First-principles data

1. YSc₂InN₄ (P2/m), under +4.5% shear between [100] and [010]: DFT (PBEsol) mean distance to the nearest neighbour 2.253 Å, shortest distance from N to its first shell of neighbours 2.221 Å, longest distance from N to its first shell of neighbours 2.399 Å
2. Ba₂PbSnO₆ (P4/mmm), +1.5% [100] uniaxial strain, lateral dimensions fixed: DFT (PBEsol) energy relative to the unstrained cell 2.188 meV/atom, uniaxial stress, positive in tension 3.306 GPa
3. MoC₂ (P6₂22): DFT (PBE) density 7.559 g/cm³, mean distance to the nearest neighbour 2.144 Å, lattice constant a 4.090 Å, lattice constant c 5.458 Å, mean distance from the C site to its 10 nearest neighbours 2.281 Å
4. hexagonal InGaO₃, under an applied pressure of 3 GPa: DFT (PBEsol) volume 11.4 Å³ per atom; vs experiment: InGaO3 (P63/mmc) at ambient pressure: volume = 11.42 Å³/atom (diffraction)
5. NbZn₂ (Fd3̄m), cell parameters taken from ZrZn₂: WC density of states within about 0.2 eV of the Fermi level 0.454 states/eV per atom
6. HfTiN (Pmn2₁): PET-OMAD-S (machine-learned potential) formation energy -1.41 eV per atom
7. Pb₃HfTi₂O₉ (Pmm2): r2SCAN meta-GGA formation energy -2.61 eV per atom
8. trigonal Cs₃Sb₂Cl₉ (P321), under an applied pressure of 4 GPa: rev-vdW-DF2 calculated smallest direct gap 1.971 eV; vs experiment: Cs3Sb2Cl9 (orthorhombic beta phase, Pnma) at ambient pressure: optical gap = 2.86 eV (UV-vis absorption)
9. InBNP (P3m1), under an applied pressure of 5 GPa: DFT (PBE) elastic constant C44 45.57 GPa
10. Pb₂TiZrO₆ (Fm3̄m): DFT (PBE) (remark: doubtful) electron effective mass 0.77 electron masses
11. alpha-Ca, under uniaxial strain of -2% in the [001] direction: MEAM (force field) volume 43.3 Å³ per atom; vs experiment: unstrained Ca (Fm-3m): volume = 43.34 Å³/atom (diffraction)
12. ZrS₂, freestanding sheet, cell parameters taken from SnS₂: DFT (PBE) ionization energy 6.48 eV
13. LiAgMgTe₂ (C2/m): DFT (PBEsol) mean distance from the Mg site to its 6 nearest neighbours 2.915 Å
14. HfSnS₄ (P3̄m1), under an applied pressure of 0.5 GPa: DFT-LDA hole mass (harmonic mean over directions) 0.625 m_e
15. BaCaZr2O6 (P4/mmm), on the lattice of BaSrZr2O6: r2SCAN meta-GGA (remark: doubtful) hole mass (harmonic mean over directions) 1.315 m_e
16. Ga2AlP3 (I-4m2), on the lattice of Ga2AlAs3: DFT (PBE) mean distance to the nearest neighbour 2.484 Å, mean distance from the P site to its 4 nearest neighbours 2.488 Å
17. AlGa₃P₃N (R3m): DFT (PBEsol) lowest optical phonon at the zone centre (negative if imaginary) 106.6 cm⁻¹
18. PdNiGeSi (Pm): DFT (PBEsol) volume 13.8 Å³ per atom
19. LiAg₇O₄ (C2/m), +3% biaxial strain parallel to (100), zero out-of-plane strain: DFT (PBEsol) mean distance to the nearest neighbour 2.015 Å, shortest distance from Ag to its first shell of neighbours 2.063 Å, longest distance from Ag to its first shell of neighbours 2.095 Å
20. rock-salt CrN: DFT (PBE) (remark: not the ground state) elastic constant C12 119.4 GPa, elastic constant C44 89.52 GPa, largest spin moment on one atom 2.411 μB, Poisson's ratio (Hill average) 0.284, longitudinal speed of sound in a polycrystal 7.490 km/s, transverse speed of sound in a polycrystal 4.114 km/s; vs experiment: ordered moment = 2.4 μB (for Cr, in the orthorhombic phase below the Néel point, by neutron diffraction); CrN (Fm-3m): Poisson's ratio = 0.22 (film)
21. TlCo₆InO₈ (I4/m): PBE+U formation energy -1.16 eV per atom
22. VS₂, freestanding sheet, biaxially strained in plane by -1.2%: PW91 calculated band gap 0.00 eV
23. NbW₂MoSe₈ (P6̄m2), (0001) in-plane biaxial strain of -1.5%: PBE+D3(BJ) strain normal to the (0001) plane 0.611 %
24. K₆NbPSe₈ (R3): DFT (PBE) volume 33.2 Å³ per atom
25. Ce₂TiO₆ (P3̄m1): r2SCAN+rVV10 (remark: doubtful: it includes the strain energy of another functional's geometry) formation energy -3.53 eV per atom
26. HInO2 (Pmn21), -2.4% biaxial strain in the (001) plane: PBE0@PBE calculated band gap 4.12 eV; vs experiment: HInO2 (Pmn21): optical gap = 3.7 eV (at an unstated temperature, by diffuse reflectance, on a powder)
27. Sc₂O₃ (R3m), under uniaxial strain of +2.4% in the [112̄0] direction: PBEsol0 calculated smallest direct gap 5.881 eV; vs experiment: unstrained Sc2O3 (cubic, Ia-3): band gap = 6.0 eV
28. AgInAu₂Sn (P3m1), (101̄0) in-plane biaxial strain of +2.4%: DFT (PBE) density of states within about 0.2 eV of the Fermi level 0.363 states/eV per atom, mean in-plane stress, positive in tension 0.690 GPa
29. In₂Ga₂PAs₂Sb (Pmm2), under uniaxial strain of -1.6% in the [001] direction: revPBE+D3(BJ) calculated band gap 0.00 eV
30. B1 NaF, under +3% shear between [001] and [110]: DFT (PBE) calculated smallest direct gap 6.018 eV; vs experiment: unstrained NaF (Fm-3m): band gap = 11.5 eV (approximate value)
31. Li₄HfCO₆ (C2): DFT (PBEsol) volume 10.7 Å³ per atom
32. MgPb (P4/mmm), +3.6% biaxial strain parallel to (001), zero out-of-plane strain: SevenNet-0 (machine-learned potential) (remark: doubtful: it relaxed to a cell whose proportions differ from the given one's by over 8%) energy relative to the unstrained cell 15.76 meV/atom, mean in-plane stress, positive in tension 2.459 GPa